DFT (LDA) run on Al3GaN4 (Pm), under biaxial strain of -2% in the (010) plane finished: calculated E_g = 3.8 eV; vs measured: Al0.75Ga0.25N (alloy, wurtzite, P63mc): band gap 5.25 eV (film, 300 K, deep-UV photoluminescence)
vdW-DF-cx run on Na3As-type Na3Sb, [1-100] axis strained uniaxially by +1% finished: E(ε) − E(0) = 0.134 meV/atom, tension-positive uniaxial stress = 0.383 GPa